Simulation summary

WC run on YScPd (001) surface (space group Pnma), 12.5 Å thin film (remark: doubtful: it includes the strain energy of another functional's geometry) finished: surface energy per unit area = 1.41 J/m²
DFT (r2SCAN) run on MgScNi (001) surface (space group Cmcm), 7.5 Å thin film finished: mean density of states in a window of roughly ±0.2 eV centred on E_F = 0.865 states/eV per atom
MS-PBEl run on 4H-stannic sulfide, substitutional Li on the Sn site (Li_{Sn}), 1 of 8 replaced finished: theoretical widest band gap in the vicinity of the Fermi level = 0.721 eV, theoretical occupied-unoccupied gap = 0.000 eV; vs lab value: undoped SnS2 (4-layer polytype, P63mc): band gap = 2.22 eV (optical absorption)
DFT (PBEsol) run on V2MoAu (110) surface (space group P4/mmm), 8.8 Å thin film finished: mean density of states in a window of roughly ±0.2 eV centred on E_F = 1.104 states/eV per atom
DFT (PBEsol) run on HfIn2, (001)-cut slab, film thickness ~13 Å finished: vacuum work function = 3.97 eV
DFT (r2SCAN) run on Li3ClI2 (space group Imm2) finished: theoretical band gap = 4.78 eV
r2SCAN+SOC run on Ni5GeSi (space group P4/mmm), substitutional Sn on the Ge site (Sn_{Ge}), 1 of 4 replaced (remark: doubtful: it includes the strain energy of another functional's geometry) finished: substitution energy E_sub = 0.48 eV
HSE06+D3(BJ) run on Nb4MoS10 (space group R3m), neutral S vacancy (site 5 of 10), 45-atom cell, from the pure elements (remark: doubtful: it includes the strain energy of another functional's geometry) finished: E_form = 2.74 eV
hybrid DFT (HSE06) run on ordered In0.5Ga0.5Sb (space group Pmc21) finished: electron effective mass m* = 0.03 m0; vs lab value: In0.5Ga0.5Sb (alloy, F-43m): electron mass = 0.029 m_e (polycrystal, 3.1e+17 carriers per cm³, 300 K, n-type)
DFT (r2SCAN) run on ordered Ta0.25Nb0.75W (space group Pmmm) finished: cell length a = 3.226 Å, b lattice parameter = 4.564 Å, c = 9.127 Å
DFT (r2SCAN) run on Zr2TiPtSi4 (space group Pm), neutral Pt vacancy, 32-atom cell finished: mean density of states in a window of roughly ±0.4 eV centred on E_F = 0.472 states/eV per atom
DFT (r2SCAN) run on Mg2Sc2Zr (space group I4/mmm), (001) surface, 11.0 Å film finished: mean density of states in a window of roughly ±0.2 eV centred on E_F = 0.940 states/eV per atom
MACE-MPA-0 (machine-learned potential) run on Y3PtPd2Sn3 (space group P31m), neutral Pd on the Y site (Pd_{Y}), 27 atoms per supercell, pure elements as reference finished: E_form = 2.24 eV
SevenNet-0 (machine-learned potential) run on InGa3AsSb3 (space group Pm), substitutional P on the Sb site (P_{Sb}) (site 2 of 3), 1 of 12 replaced finished: substitution energy E_sub = -0.41 eV
DFT (PBEsol) run on Ag4GeSb3Te8 (space group R-3m), substitutional Se on the Te site (Se_{Te}) (next to 3 Ag and 3 Sb), dopant: Se, 12.5% finished: mean density of states in a window of roughly ±0.4 eV centred on E_F = 0.302 states/eV per atom
PET-OMat-S (machine-learned potential) run on UAuCu4 (space group F-43m), neutral Au-on-U antisite, 24-atom cell, from the pure elements (remark: not the ground state) finished: E_form = 0.41 eV